| formula | space group | case | functional | remark | result | expt. |
|---|---|---|---|---|---|---|
| TiTaRu2 | P4/mmm | [100]–[001] shear strain: +4.5% | PET-MAD-S 1.6 (machine-learned potential) | - | energy relative to the unstrained cell 8.369 meV/atom; shear stress 3.857 GPa | - |
| NbMo | Cmmm | +1.5% biaxial strain parallel to (100) | PBEsol | without LO-TO splitting | highest zone-center phonon frequency 239 cm⁻¹ | - |
| gamma titanium monoaluminide | - | external pressure of 1.5 GPa | PBE | - | volume 16.0 Å³ per atom | - |
| Mg6ZnO7 | R-3m | -2.25% biaxial strain parallel to (10-10) | PBE | - | calculated band gap 3.69 eV | - |
| boron subphosphide | R-3m | - | revPBE+D3(BJ) | - | calculated smallest direct gap 2.566 eV | - |
| NbMoSe2Te2 | P-6m2 | at 3 GPa | LDA | - | volume 20.7 Å³ per atom | - |
| antiperovskite Na3OI | - | -1.2% biaxial strain parallel to (001) | PBE | - | calculated band gap 2.04 eV | - |
| CaPb2Zr3O9 | P4mm | -1.5% biaxial strain parallel to (001) | PBEsol | - | strain normal to the (001) plane 2.116 % | - |
| GeSi2 | P-3m1 | (0001) biaxial strain, ε_∥ = +3.6%, ε_⊥ = 0 | PBE0 | - | calculated band gap 1.62 eV | - |
| HfSnTe2Se2 | C2 | - | HSE06 | - | calculated band gap 1.00 eV | - |
| indium monobromide | Cmcm | - | LDA | - | lowest optical phonon at the zone centre (negative if imaginary) 24.60 cm⁻¹ | - |
| Ba2HfMnO6 | P4/mmm | - | PBE | not the ground state | formation energy -2.75 eV per atom | - |
| Mg2SnCdS4 | P4/mmm | - | AM05 | - | density of states within about 0.2 eV of the Fermi level 0.079 states/eV per atom | - |
| PdNb2S3Se3 | Cm | [010] axis strained uniaxially by +1.6% | PBE+D3(BJ) | - | density of states within about 0.2 eV of the Fermi level 0.168 states/eV per atom; energy relative to the unstrained cell 2.257 meV/atom; uniaxial stress, positive in tension 2.506 GPa | - |
| wurtzite zinc monoxide | P63mc | - | GW (G0W0 from PBE) | - | calculated smallest direct gap 2.038 eV | band gap = 3.35 eV (hexagonal) |
| CaWO3 | Pm-3m | external pressure of 6 GPa | AM05 | - | density of states within about 0.2 eV of the Fermi level 0.312 states/eV per atom | - |
| Lu2GaAlO6 | R3 | - | HSEsol | - | calculated smallest direct gap 5.801 eV | - |
| cubic strontium titanium trioxide | Pm-3m | - | PBE | - | bulk modulus 169 GPa | bulk modulus = 174.2 GPa (cubic perovskite, calculated from measured elastic constants) |
| cubic Laves phase HfNi2 | - | - | LDA | - | density of states at the Fermi level 0.683 states/eV per atom | - |
| 2H-AuAlO2 | P63/mmc | -1% biaxial strain in the (0001) plane | PBEsol | doubtful | lattice constant c 12.33 Å | - |
| Ga3Al2As4Sb | R3m | - | PBE | doubtful | shear modulus (Hill average) 29.08 GPa; Young's modulus (Hill average) 74.94 GPa; elastic constant C11 99.72 GPa; elastic constant C12 49.27 GPa; elastic constant C13 27.71 GPa; elastic constant C33 122.8 GPa | - |
| Fe7Pt | Cmmm | - | PET-OMat-S (machine-learned potential) | - | lowest optical phonon at the zone centre (negative if imaginary) -36.04 cm⁻¹ | - |
| B6N5As | Cm | - | r2SCAN | - | formation energy -0.61 eV per atom | - |
| Fe4Al13Si4 | F-43m | - | PBE | - | lattice constant a 10.75 Å | - |
| Ta2Nb3N5 | C2/m | - | r2SCAN | - | lattice constant a 10.43 Å; lattice constant b 3.064 Å; lattice constant c 7.670 Å; density 10.96 g/cm³; mean distance to the nearest neighbour 2.156 Å; β of the conventional cell 118.5 ° | - |
| α-SnO | P4/nmm | +0.5% biaxial strain in the (001) plane | r2SCAN+rVV10 | - | lowest optical phonon at the zone centre (negative if imaginary) 115.8 cm⁻¹ | - |
| CSi13 | R3 | - | SCAN | - | mean electron effective mass 0.27 electron masses | - |
| GeBi3SbS7 | P3m1 | - | HSE03 | doubtful: the step to a band edge, which was taken from another method's bands, may not hold here | calculated band gap 0.89 eV | - |
| Sc | Im-3m | - | RPBE | - | density of states within about 0.2 eV of the Fermi level 2.600 states/eV per atom; mean Fermi velocity 2.194 10⁵ m/s; shear modulus (Hill average) 13.59 GPa; Young's modulus (Hill average) 37.44 GPa; elastic constant C11 54.84 GPa; elastic constant C12 48.84 GPa | Sc (P63/mmc): shear modulus = 29.1 GPa (CRC handbook value); Sc (α, hcp, P63/mmc): Young's modulus = 75.2 GPa (300 K) |
| Ag2Se | Pn-3m | at 1.5 GPa | PBEsol+D3(BJ) | - | volume 27.3 Å³ per atom | Ag2Se (P212121) at ambient pressure: volume = 19.80 Å³/atom (diffraction) |
| tetragonal CsAuCl3 perovskite | I4/mmm | [001] axis strained uniaxially by +2.4% | PBEsol | doubtful | mean electronic relative permittivity 11.94; long-wavelength refractive index (mean over directions) 3.455 | - |
| AlIn5As6 | Cm | [010] axis strained uniaxially by +1% | PBEsol | - | longest distance from In to its first shell of neighbours 2.655 Å; mean transverse strain -0.296 % | - |